formula	space group	case	theory	calculated band gap [eV]	observed
trigonal Te	#152	uniaxial strain ∥ [1-100]: +2.25%	PBE+D3	0.15	unstrained Te (P3121): band gap 0.33 eV
cristobalite-type BPO4	-	biaxially strained by -3% in the (001) plane	GW (G0W0@LDA)	10.43	-
Cr2I2ClBr3	-	isolated sheet, biaxial strain ε_∥ = +1%	SCAN	2.02	-
SrPbSnTiO6	I-4	+1.5% biaxial strain in the (100) plane	r²SCAN	3.17	-
Cu2Ni2N	#123	uniaxial strain ∥ [110]: +1.6%	r2SCAN+rVV10	0.00	-
MgScAlO4	R3m	at 4 GPa	GGA-PBEsol	4.39	-
NbTaAsP	#44	biaxially strained by -2.4% in the (010) plane	LDA	0.00	-
MgZnIr4O8	F-43m	-	HSE06@PBE	2.25	-
Cs2ClBr	#123	biaxially strained by +3.6% in the (001) plane	LDA	4.52	-
zinc-blende SnC	-	-	GW (G0W0@PBE)	1.33	-
rutile HfO2	-	-	HSE06@PBE	5.84	HfO2 (phase not stated): band gap 5.8 eV (approximate)
HgNI	#14	pressure: 4 GPa	HSE06@PBE	0.58	-
AgNaO	#139	-	HSE06@PBE	2.38	-
Ti2Nb3Si3	#193	-	r2SCAN+rVV10	0.00	-
Bi2Ni	#12	biaxially strained by -0.8% in the (001) plane	GGA-PBE	0.00	-
Al2Ga2SbAs3	#38	-	HSE	1.11	-